When the Pb_{In} defect in Zr3ZnIn2 in P4/mmm (substitution level 1/18) is calculated with r2SCAN, the D(E) averaged from about 0.4 eV below to about 0.4 eV above E_F is 0.708 states/eV per atom.
We ran HSEsol on a (010)-oriented surface of Sc6SiSe3S2 in C2/m (11.2-Å-thick slab) and found that its D(E) averaged from about 0.2 eV below to about 0.2 eV above E_F is 0.459 states/eV per atom.
We ran r2SCAN on the Y_{K} defect in K2HfTaO6 in Fm-3m (substitution level 1/8) and found that its unit-cell parameter a is 8.112 Å, its avg. dopant–NN distance (12 neighbors) is 2.762 Å and its relative variation of the volume per atom is -1.081 %.
When the V_{O}^0 defect (site 3 of 5) in SrPb3Ti4O12 in Amm2 (40-site supercell) is calculated with r2SCAN0 (remark: doubtful), the calculated largest E_g near the Fermi energy is 2.031 eV.
When Cs2Sb in Pnma is calculated with r2SCAN, the unit-cell parameter a is 16.35 Å, the cell length b is 6.458 Å and the c-axis lattice parameter is 11.23 Å. As measured, it has a = 15.985, b = 6.319, c = 10.995 Å (diffraction, on the paper's own axes).
We ran r2SCAN+rVV10 on Hf2ZrSnSe7S in Cm and found that its average bond length from Se to its 3 closest atoms is 2.692 Å and its average bond length from S to its 3 closest atoms is 2.553 Å.
We ran HSE06 on Zn substituting for Bi (site 2 of 2) in rhombohedral BaBiO3 in R-3 (1 in 6) (remark: doubtful: the cell isn't fully relaxed) and found that its calculated largest E_g near the Fermi energy is 0.461 eV and its calculated electronic gap between occupied and empty levels is 0.000 eV.
We ran HSE06 on a (11-20)-oriented surface of Hf2CSe in R3m (10.1-Å-thick slab) and found that its D(E) averaged from about 0.2 eV below to about 0.2 eV above E_F is 0.218 states/eV per atom.
When Sr2HgPBi in P2_1/m is calculated with r2SCAN, the calculated electronic gap between occupied and empty levels is 0.041 eV.
When HfTi3Mo4N4 in I4mm is calculated with PBEsol, the D(E) averaged from about 0.4 eV below to about 0.4 eV above E_F is 0.532 states/eV per atom, the Hill-averaged shear modulus G_H is 142.8 GPa, the Young's modulus (Voigt–Reuss–Hill average) is 363.6 GPa, the max. Γ phonon freq. (computed cell) is 662.6 cm-1, the formation energy referenced to the P4/nmm phases of HfMoN and TiMoN is 19.80 meV per atom and the Poisson's ratio (Hill) is 0.273.
We ran r2SCAN on the C_{N} defect (site 5 of 6) in HfZr4NbN6 in P3m1 (substitution level 1/18) and found that its D(E) averaged from about 0.4 eV below to about 0.4 eV above E_F is 0.317 states/eV per atom.
When a (010)-oriented surface of Cu2TeSe3 in Cc (11.4-Å-thick slab) is calculated with HSE12, the ionisation energy is 5.41 eV.